crystal & space group & method & remark & result & expt. \\
\hline
TlCuF$_3$ & No. 140 & HSE06 hybrid DFT & - & calculated direct band gap 3.75 eV & - \\
LiPN$_2$ & No. 33 & HSE06 hybrid DFT & - & calculated direct band gap 6.75 eV & - \\
CsK6NaGe4Si4 & P21/c & HSE06 hybrid DFT & - & calculated direct band gap 1.60 eV; bandgap calculated with spin–orbit coupling (SOC) 1.57 eV & - \\
NaMn2NS & P4mm & HSE06 hybrid DFT & - & calculated direct band gap 2.15 eV & - \\
ZnMoN$_2$ & No. 186 & HSE06 hybrid DFT & - & calculated direct band gap 2.04 eV & - \\
Fe$_2$SBr$_2$ & No. 63 & r2SCAN+U+rVV10 & - & calculated direct band gap 2.37 eV & - \\
CuTiF6 & P-1 & r2SCAN+U & - & calculated direct band gap 2.91 eV & - \\
Y$_4$InN$_5$ & No. 12 & r2SCAN meta-GGA & - & calculated direct band gap 1.64 eV & - \\
BiVO$_4$ & No. 40 & r2SCANh & - & calculated direct band gap 4.00 eV; ρ 5.03 g/cc; energy above the convex hull of competing phases 145 meV atom⁻¹ & BiVO4 (pucherite, Pbcn): density = 6.57 g/cm³ (calculated from X-ray cell) \\
ZnZrTe$_3$ & No. 194 & r2SCAN+rVV10 & - & calculated direct band gap 0.56 eV & - \\
CrCl$_2$ & No. 14 & HSE06 hybrid DFT & - & calculated direct band gap 2.39 eV & - \\
Sr$_2$La$_2$O$_5$ & No. 64 & HSE06 hybrid DFT & - & calculated direct band gap 4.95 eV; ρ 6.20 g/cc; energy above the convex hull of competing phases 84 meV atom⁻¹ & - \\
CaMgFe4O8 & P-31m & HSE06 hybrid DFT & - & calculated direct band gap 4.77 eV; ρ 4.05 g/cc; energy above the convex hull of competing phases 87 meV atom⁻¹ & - \\
KSiB$_3$ & No. 166 & HSE06 hybrid DFT & - & calculated direct band gap 3.26 eV & - \\
Yb$_2$MoN$_4$ & No. 62 & r2SCAN meta-GGA & - & calculated direct band gap 0.28 eV & - \\
Mg3Fe2Ga4Te12 & I-42m & HSE06 hybrid DFT & - & calculated direct band gap 1.16 eV; bandgap calculated with spin–orbit coupling (SOC) 1.13 eV & - \\
NiW$_2$O$_7$ & No. 13 & r2SCAN+U+rVV10 & - & calculated direct band gap 2.92 eV & - \\
LaTm$_3$Se$_3$S$_3$ & No. 199 & HSE06 hybrid DFT & 4f levels left out & calculated direct band gap 2.88 eV & - \\
ScTiO$_3$ & No. 148 & HSE06 hybrid DFT & - & calculated direct band gap 2.38 eV & - \\
CsIO3 & P21/m & r2SCANh & - & calculated direct band gap 4.86 eV; bandgap calculated with spin–orbit coupling (SOC) 4.83 eV; ρ 4.34 g/cc; energy above the convex hull of competing phases 59 meV atom⁻¹ & density = 4.83 g/cm³ (monoclinic); CsIO3 (R3m): band gap = 4.2 eV (powder) \\
LaBiO$_2$ & No. 2 & r2SCAN+rVV10 & - & calculated direct band gap 0.15 eV & - \\
MgCdGe$_2$P$_4$ & No. 7 & HSE06 hybrid DFT & - & calculated direct band gap 2.24 eV; ρ 3.78 g/cc; energy above the convex hull of competing phases 2 meV atom⁻¹ & - \\
OsSbTe & Pbca & r2SCAN+rVV10 & - & calculated direct band gap 0.65 eV & - \\
LiBe$_4$P$_3$ & No. 166 & HSE06 hybrid DFT & - & calculated direct band gap 2.74 eV & - \\